compound & symmetry & case & experiment & functional & remark & result \\
\hline
TaV$_{3}$N$_{4}$ & Pmm2, no. 25 & on the lattice of TaNb3N4 & - & DFT-PBEsol & doubtful & DOS within ~0.2 eV of E$_{F}$ 0.136 states/eV per atom \\
CaF2-type CoSi$_{2}$ & - & - & - & rev-vdW-DF2 & without LO-TO splitting & highest phonon wavenumber at q = 0 (without LO–TO splitting) 331 cm-1 \\
PbSrF$_{4}$ & R$\bar{3}$m, no. 166 & - & - & DFT-PBEsol & - & CBM effective mass 0.59 m0 \\
chalcopyrite ZnGeP2 & I-42d & -2% biaxial strain in the (001) plane & - & DFT (r2SCAN) & - & perpendicular strain ε$_{⊥}$ along the (001) normal 1.775 % \\
SiSn & Imm2 & -1% uniaxial strain along [100] & - & DFT-PBEsol & - & unit-cell edge length a 4.177 Å; unit-cell parameter b 4.251 Å; length of lattice vector c 30.08 Å; density 4.564 g/cm^3; mean distance to the closest neighbouring atom 2.554 Å; min. Si–1NN distance 2.430 Å \\
wurtzite AlN & - & +1% biaxial strain in the (10-10) plane, other dimensions held & unstrained AlN (adamantine, P63mc): band gap 6.2 eV (300 K) & GW (G0W0 from PBE) & - & computed electronic band gap 5.44 eV \\
V2Mo4InO17 & P-3m1 & - & - & DFT (r2SCAN) & - & magnetization M 0.04 μ_B/atom \\
27R-SiC & - & +1.5% uniaxial strain along [1-100] & - & DFT-PBE & - & avg. transverse strain ε$_{T}$ -0.202 % \\
SrTiO$_{3}$ & R3m, no. 160 & - & SrTiO3 (Pm-3m): band gap 3.22 eV (ellipsometry) & hybrid DFT (HSE06) & - & computed electronic band gap 3.30 eV \\
WCS & C2/m, no. 12 & at 5 GPa & - & DFT (r2SCAN) & - & longest W bond length in the first coordination shell 2.180 Å; relative change in volume ΔV/V$_{0}$ -2.017 % \\
Ba$_{3}$ZrNb$_{2}$O$_{9}$ & P$\bar{3}$m1, no. 164 & - & - & DFT (r2SCAN) & - & atomic volume 14.1 Å³/atom \\
GeSSe & P3m1, no. 156 & - & - & DFT (LDA) & - & B$_{0}$ 40 GPa \\
tau-Ta$_{2}$Co$_{21}$B$_{6}$ & - & - & - & DFT-PBE & - & enthalpy of formation -0.28 eV atom⁻¹ \\
β-quartz SiO$_{2}$ & - & at 6 GPa & - & vdW-DF-cx & doubtful: it includes the strain energy of another functional's geometry & ΔH relative to I4/mmm -228.5 meV per atom \\
Pt$_{3}$SSe$_{3}$Te$_{2}$ & P3m1, no. 156 & +0.5% biaxial strain in the (0001) plane & - & PBE+D3(BJ) & doubtful & DOS within ~0.2 eV of E$_{F}$ 0.302 states/eV per atom \\
CuInSi & I4mm & - & - & DFT-PBE & - & DOS within ~0.2 eV of E$_{F}$ 0.411 states/eV per atom \\
TiTaMo & Imma, no. 74 & - & - & PET-OMat-S (machine-learned potential) & - & atomic volume 17.0 Å³/atom \\
SnGeSi$_{4}$ & Imm2, no. 44 & - & - & PET-MAD-S 1.6 (machine-learned potential) & - & enthalpy of formation 0.09 eV atom⁻¹ \\
ordered CsCl$_{0.6}$Br$_{0.4}$ & Cmmm, no. 65 & - & - & DFT-PBEsol & - & enthalpy of formation -1.95 eV atom⁻¹ \\
Pd$_{3}$Ru & Pm$\bar{3}$m, no. 221 & - & - & DFT-PBEsol & - & G$_{VRH}$ 98.18 GPa; Young's modulus (Voigt–Reuss–Hill average) 258.9 GPa; elastic stiffness c11 317.4 GPa; elastic stiffness c12 197.8 GPa; elastic stiffness c44 136.8 GPa; VRH Poisson's ratio 0.318 \\
Hf$_{2}$ZrNbO$_{8}$ & Pmm2, no. 25 & - & - & SevenNet-l3i5 (machine-learned potential) & - & frequency of the lowest Γ-point optical mode (negative values denote imaginary frequencies) -27.08 cm-1 \\
CsH2AsO4 & P21/m & +1% uniaxial strain along [100], other dimensions held & - & HSE06@PBE & - & computed E$_{g}$^dir 5.762 eV \\
InAlAsBi & P3m1, no. 156 & on the lattice of InAlAsSb & - & DFT (r2SCAN) & - & DOS within ~0.2 eV of E$_{F}$ 0.077 states/eV per atom \\
InCu$_{7}$O$_{4}$ & P2/m, no. 10 & - & - & DFT-PBEsol & - & atomic volume 13.8 Å³/atom \\